formula, symmetry, system, theory, remark, result, lab value
rhombohedral InAl(BO3)2, R-3, -, "a learned potential, at 300 K with vibrations, on a structure that the potential relaxed and DFT didn't", -, MLIP atomic volume at 300 K with phonon contributions 9.07 Å3/atom, -
orthorhombic La3Pd5, Cmcm, -, r²SCAN, -, magnetic moment per atom 0.00 μB/atom, -
monoclinic Y2C2Te, C2/c, (31-1) slab, r²SCAN, -, workfunction 3.21 eV, -
orthorhombic HfSnO4, Pmma, (001) slab, r²SCAN, -, surface energy 1.28 J/m², -
shandite Rh3Sn2S2, R-3m, -, r²SCAN+rVV10, the magnetic order is undecided, magnetic moment per atom 0.07 μB/atom, -
AuSb, Fm-3m, (311) surface, r²SCAN+rVV10, -, surface energy 0.83 J/m², -
tetragonal Mn12Ge5, I4/m, "gap: HSE06, wavelength: 248, period: 100, width: 30, height: 150", "r²SCAN, with independent particles", -, 248 nm refractive index (RI) of the film 2.15; extinction coefficient k of the film at 248 nm 2.16, -
orthorhombic TlAc3O6, Cmc2_1, -, Boltzmann equation in r²SCAN, -, "fraction of the phonon thermal conductivity carried by interband tunneling at 300 K (r2SCAN BTE) 9.88 %; lattice thermal conductivity anisotropy κ_max/κ_min at 300 K (r2SCAN) 1.53; r2SCAN phonon thermal conductivity κph in the direction of poorest heat conduction at 300 K 2.42 W/mK; r2SCAN average phonon linewidth-to-frequency ratio at 300 K 2.6 %; κl,avg (300 K, phonon BTE, r2SCAN) 2.86 W/mK", -
orthorhombic SrAu2GeSe4, I222, (001) slab, r²SCAN+rVV10, -, ionization potential (IP) 5.79 eV, -
CsCl-type MnZn, -, (211) slab, r²SCAN, -, workfunction 4.33 eV, -
CaAl2O4-II, -, -, r²SCANh, -, cell volume per atom 12.4 Å3/atom, volume 12.73 Å³/atom (diffraction)
orthorhombic Zr3MoN6, Cmc2_1, -, G0W0@r²SCAN (with r²SCAN's spin-orbit coupling added), -, calculated Eg^dir (G0W0+SOC) 2.68 eV; calculated minimum direct gap minus fundamental gap from G0W0 with spin-orbit coupling 0.27 eV, -